Within PBEsol, half-Heusler ScNiSb [F-43m] is found to have a bulk modulus B_0 of 115 GPa.
Ac3In [P63/mmc] was studied in PBEsol, where its ΔH_f equals -0.21 eV atom⁻¹.
Within PBEsol, Sr2HfMnO6 [P4/mmm] (on the lattice of Sr2TiMnO6) is found to have a magnetization M of 0.30 μB/atom.
W2MoN3 (tungsten molybdenum nitride) [No. 187] was studied in SevenNet-l3i5 (machine-learned potential), where its c44 equals 69.74 GPa, its Poisson's ratio from the Hill-averaged bulk and shear moduli equals 0.380, its isotropic aggregate V_P equals 6.146 km/s, its polycrystalline transverse sound velocity equals 2.708 km/s and its Debye temperature Θ_D from the average sound velocity equals 417.0 K.
Within SevenNet-l3i5 (machine-learned potential), NbMoN2 (niobium molybdenum nitride) [No. 174] is found to have a Voigt–Reuss–Hill shear modulus of 68.35 GPa, a Young's modulus (Voigt–Reuss–Hill average) of 191.4 GPa, a c11 of 399.8 GPa, a c12 of 332.6 GPa, a c13 of 240.6 GPa and a c33 of 457.1 GPa.
Within PET-OMat-S (machine-learned potential), SnO2 (tin oxide) [No. 12] is found to have an average volume per atom of 14.6 Å^3/atom. Experiment gives SnO2 (P42/mnm) a volume of 11.92 Å³/atom (diffraction).
CoPt2RuSi4 (cobalt platinum ruthenium silicide) [No. 6] (at 1.5 GPa) was studied in r2SCAN, where its magnetization M equals 0.03 μB/atom.
MoNbS4 (molybdenum niobium sulfide) [No. 187] was studied in LDA, where its average volume per atom equals 17.4 Å^3/atom.
Hf2WTiO8 [C2/m] was studied in PBE, where its ΔH_f equals -2.86 eV atom⁻¹.
AlB3N2P2 [No. 160] (at 9 GPa) was studied in LAK, where its harmonic mean of the directional hole effective masses equals 0.382 m_e.
Within r2SCAN, Ga2AlP3 (gallium aluminum phosphide) [No. 119] (-0.8% biaxial strain in the (001) plane) is found to have a computed VBM–CBM gap of 1.87 eV.
rutile FeF2 was studied in PBE, where its average volume per atom equals 12.5 Å^3/atom. In the lab, it shows a volume of 12.17 Å³/atom (diffraction).
Within PBE+U, RbZnCrF6 (rubidium zinc chromium fluoride) [No. 74] is found to have a magnetization M of 0.33 μB/atom.
Within PBEsol, VNb2CN2 [No. 187] is found to have a density of states N(E) averaged over approximately E_F ± 0.2 eV of 0.414 states/eV per atom.
Within r2SCAN+rVV10, SnGe7Se8 [Cm] (+2.4% biaxial strain in the (001) plane, other dimensions held) is found to have a harmonic mean of the directional hole effective masses of 1.400 m_e, an energy relative to the unstrained structure of 7.959 meV atom⁻¹ and a ⟨σ_∥⟩ (tension positive) of 2.045 GPa.
Within PBEsol, a sheet of ZrTiP2Cl2 (remark: doubtful) is found to have a density of states N(E) averaged over approximately E_F ± 0.2 eV of 0.149 states/eV per atom.